Simulation summary

BaCaCoN2 in No. 12 | DFT (r2SCAN) | maximum local moment m_max: 1.62 μB | saturation magnetization: 0.00 T | magnetic energy difference ΔE = E_other − E_FM (lowest-energy other order): -133 meV per magnetic atom
SmPd2Sb2 in P4/nmm | DFT (r2SCAN) | formation energy from the elements: -0.83 eV/atom
vacancy-ordered double perovskite Cs2TeBr6 in No. 225 | DD-RSH-CAM with spin-orbit coupling | calculated energy by which the lowest direct gap exceeds the band gap with the DD-RSH-CAM functional: 0.30 eV
KRh(PO4)2 in No. 12 | DFT (r2SCAN) | volume per atom: 13.6 Å^3/atom
Co3Si in Fm-3m, transition: Curie | r²SCAN linear response | T_C^MFA (linear response): 1439 K | Weiss temperature from linear-response exchange parameters: 1409 K | magnon bandwidth from linear-response theory: 898 meV
K3ReH6 in No. 225 | r²SCAN+rVV10 | volume per atom: 15.2 Å^3/atom
MnPa2O6 in No. 63 | r²SCAN+U | formation energy from the elements: -3.56 eV/atom
SmTaO4 in No. 36 | r²SCAN+rVV10 (remark: 4f levels left out) | calculated E_g: 4.08 eV [experiment: SmTaO4 (C2/c): optical gap = 3.68 eV (diffuse reflectance)]
UO3 in Pm-3n | r²SCAN+U | bulk modulus: 290 GPa
KAuTe in No. 63 | HSEsol | volume per atom: 34.8 Å^3/atom [experiment: KAuTe (P63/mmc): volume = 30.36 Å³/atom (diffraction)]
Sr4Fe2O7 in No. 12 | DFT (r2SCAN) | volume per atom: 14.2 Å^3/atom
LaTiSbO6 in No. 5 | hybrid DFT (HSE06) | calculated E_g: 4.76 eV
BiInSe3 in No. 160 | optB86b-vdW | mass per unit volume: 6.84 g/cc | signed distance to the hull of all other phases (positive above): -2 meV atom⁻¹
Li2SiO3 in No. 39 | DFT (r2SCAN) | formation energy from the elements: -2.71 eV/atom [experiment: Li2SiO3 (Cmc21): formation enthalpy = -381.2 kcal/mol (single crystal, 298 K)]
CsCdSb in I41md | r²SCAN+rVV10 | total magnetic moment per atom: 0.00 μB per atom
Pb2HgCl6 in No. 12, no spin | DFT (r2SCAN) | volume per atom: 28.4 Å^3/atom
Ti2CoNi in No. 225, no spin | DFT (r2SCAN) | rigidity modulus: 37 GPa | Young's modulus of elasticity: 104 GPa
Sr4Be3Ge3F2 in No. 160 | DFT (r2SCAN) | total magnetic moment per atom: 0.00 μB per atom
Cs4HgBi2 in No. 164 | the RPA on the volume (on PBEsol's orbitals) | V_RPA: 48.45 Å^3/atom
Ba4PdH2F6 in I4/mmm | r²SCAN+rVV10 | total magnetic moment per atom: 0.00 μB per atom
MoBS3 in No. 164 | r²SCAN+rVV10 | mass per unit volume: 4.14 g/cc | energy of cohesion: 5.08 eV/atom
Pb3Al2O5Cl2 in No. 199 | r²SCAN+rVV10 | formation energy from the elements: -2.15 eV/atom
FrCuNpTe3 in No. 65 | r²SCAN+rVV10 | mass per unit volume: 7.01 g/cc | signed distance to the hull of all other phases (positive above): 10 meV atom⁻¹
WNiB2 in No. 62 | DFT (LDA) | mass per unit volume: 12.41 g/cc | D(E_F): 0.23 per eV per atom